Benchmark for Pr4Pd10In21 (C2/m)

Volume
- lab: 20.92 Å³/atom (diffraction)
- calculated, r2SCAN meta-GGA: 21.51 Å³/atom